Crystal, Space group, expt., Theory, Bulk elastic modulus [GPa]
C6O2N4F6, P21/c, -, r2SCAN+rVV10, 13
NbMoO4, Cmmm, -, r²SCAN, 222
SnV4O12, C2, -, r2SCAN+rVV10, 45
delta′-SrSiO3, P21/c, SrSiO3 (Pm-3m): bulk modulus = 211 GPa (diamond-anvil cell P-V data), r²SCAN, 86
RbMgAlF6, Imma, -, r2SCAN+rVV10, 66
CsHgScTe3, Cmcm, -, r2SCAN+rVV10, 24
BaPt, P63/mmc, -, r2SCAN+rVV10, 58
Ga4GeAs2Te, I-42m, -, r2SCAN+rVV10, 64
awaruite (FeNi3), -, -, r²SCAN, 211
BaPtAs2, Cmcm, -, r2SCAN+rVV10, 83
Zn5In2S8, I-4m2, -, r²SCAN, 59
Ag2CuGeO4, C2/m, -, r2SCAN+U, 134